Crystal	Space group	System	Theory	Remark	Result	expt.
cubic Nb3MoN4	Pm-3m, cubic	-	PBE	-	density 8.403 g cm⁻³; mean nearest-neighbor separation 2.199 Å; length of lattice vector a 4.399 Å; average Mo-site bond length (6 nearest neighbors) 2.199 Å	-
LiNa2SbI6	P4/m	-	PBE	without LO-TO splitting	highest optical phonon frequency at Γ 158 1/cm	-
HfSSe	-	isolated sheet	PBE	-	CBM depth below vacuum 5.00 eV	-
Rh3Cu	Pmmm	-	PBEsol	-	calculated VBM–CBM gap 0.00 eV	-
PbSeO3 (lead selenite)	-	isolated sheet, -1.5% biaxial strain in its plane	PBE0@PBE	-	E_vac − E_VBM 7.16 eV	-
KAg2Cl3	Immm	on the lattice of KNa2Cl3	r2SCAN	-	minimum optical phonon frequency ω_min at the Γ point (imaginary modes negative) -71.44 1/cm	-
Sr3YVO6	C2/c	-	PBE+U	-	net spin moment 0.18 μB/atom	-
orthorhombic ordered Hf0.25Ti0.75O2	C222, orthorhombic	-	r2SCAN	-	calculated minimum direct band gap 2.696 eV	-
half-Heusler NbCoSb	F-43m, cubic	-	PBE	-	electronic density of states near the Fermi level (within about 0.2 eV) 1.440 states/eV per atom; mean magnitude of the group velocity on the Fermi surface 2.076 10⁵ m/s	-
triclinic BiPF10	P-1, triclinic	+2% biaxial strain in the (010) plane	PBE+D3(BJ)	-	calculated VBM–CBM gap 1.78 eV	-
ScGe2SbS5	-	isolated sheet, +1.5% biaxial strain in its plane	PBE	doubtful	E_vac − E_VBM 6.52 eV	-
tetragonal BaNi2P2	I4/mmm, tetragonal	+2% biaxial strain in the (001) plane, other dimensions held	PBE	-	calculated VBM–CBM gap 0.00 eV	unstrained BaNi2P2 (122 type, I4/mmm): band gap = 0 eV (a metal, no gap)
trigonal In2AuSb3	P-3m1, trigonal	-	PBE	-	enthalpy of formation -0.02 eV atom⁻¹	-
monoclinic ordered Al0.75Ga0.25N	Pm, monoclinic	-	HSE06	-	calculated minimum direct band gap 4.740 eV	Al0.75Ga0.25N (alloy, P63mc): band gap = 5.2 eV (film, doped, 295 K, photoluminescence)
trigonal AlBP2	P3m1, trigonal	+2% biaxial strain in the (0001) plane, other dimensions held	r2SCAN	-	calculated minimum direct band gap 1.068 eV	-
In2GaAlP4	P-4m2	+0.5% biaxial strain in the (001) plane	PET-OMat-S (machine-learned potential)	-	average volume per atom 23.6 Å³ per atom	-